Crystal  Space group  System  Theory  Remark  Result  measured
xenotime yttrium(III) phosphate  I4_1/amd, No. 141  -  HSE06+BSE  -  exciton binding energy (lowest direct state) 1.011 eV; excitation energy of the lowest-lying bright excitonic state 7.151 eV; BSE refractive index at 589 nm 1.828  refractive index = 1.72
Al2GaIn2N5  I-4m2, No. 119  -  hybrid DFT (HSE06)  -  calculated band gap 2.2 eV  -
CuInTe2 (copper indium ditelluride)  I-42d, No. 122  -3% strain applied along the [100] axis  DFT (r2SCAN)  -  cell volume per atom 30 Å3/atom  unstrained CuInTe2 (I-42d): volume = 29.33 Å³/atom (diffraction)
Mg2TeSe  P-4m2  -  PET-OMAD-S (machine-learned potential)  -  arithmetic mean of the Voigt and Reuss shear moduli 10.91 GPa; modulus of elasticity (Hill average) 29.91 GPa; ω_max(Γ) of the simulation cell 289.3 cm^-1; alloy formation enthalpy from the F-43m parent compounds MgTe and MgSe 15.36 meV per atom; Hill-averaged Poisson ratio 0.370; longitudinal sound velocity v_l (polycrystalline) 3.846 km/s  -
CdIn2SiO6  R-3  -  DFT (r2SCAN)  without LO-TO splitting  highest optical phonon frequency at Γ 737 cm^-1  -
Mg2CaSb2  P-3m1, No. 164  +1% strain applied along the [11-20] axis  hybrid DFT (HSE06)  -  calculated band gap 1.2 eV  -
HgCd2TeSe2  Cm  -  optB88-vdW  -  calculated band gap 0.0 eV  -
Ga3AlPt4Ge4  P-43m, No. 215  -  r²SCAN+SOC  -  ΔE_f -0.5 eV atom⁻¹  -
Ta2SiGe  P2/m, No. 10  -  hybrid DFT (HSE06)  -  density of states within about 0.2 eV of the Fermi energy 0.318 states/eV per atom; Fermi-surface average of v_F 9.482 10⁵ m/s; arithmetic mean of the Voigt and Reuss shear moduli 94.05 GPa; modulus of elasticity (Hill average) 241.3 GPa; Hill-averaged Poisson ratio 0.283; longitudinal sound velocity v_l (polycrystalline) 5.108 km/s  -
Mg2Hg2S3Se  Pmm2, No. 25  with the lattice vectors of Cd2Mg2S3Se  evGW0@r²SCAN  -  calculated lowest direct bandgap 2.062 eV  -
Ti2Nb  Cmcm  -  DFT-PBEsol  -  min. optical phonon freq. at Γ (imag. as negative) -32.90 cm^-1  -
zircon-type LuVO4  I41/amd  +1.6% biaxial strain in the (001) plane  hybrid DFT (HSE06)  -  lattice parameter a 7.148 angstrom; unit-cell parameter c 6.158 angstrom; ρ_calc 6.120 g/cm³; mean NN distance 1.800 angstrom; minimum first-shell distance around Lu 2.309 angstrom; longest Lu–neighbour distance in the first coordination sphere 2.393 angstrom  LuVO4 (zircon-type, I41/amd): a = 7.024, c = 6.229 Å (single crystal, 296 K, single-crystal X-ray diffraction); unstrained LuVO4 (zircon type, I41/amd): density = 6.23 g/cm³
SnRhIrTi  I-4m2, No. 119  -  DFT (r2SCAN)  doubtful: differences from other cells or methods may come from unequal k-meshes, smearings or other settings  min. optical phonon freq. at Γ (imag. as negative) 113.4 cm^-1  -
ZnPt4La  P-6m2, No. 187  -  PET-MAD-S 1.6 (machine-learned potential)  without LO-TO splitting  highest optical phonon frequency at Γ 221 cm^-1  -
Zn3HgCdS5  Imm2, No. 44  -  PET-OMAD-S (machine-learned potential)  without LO-TO splitting  highest optical phonon frequency at Γ 316 cm^-1  -
Ca2Pt2Ga  Immm  -  HSE12  -  cell volume per atom 21 Å3/atom  -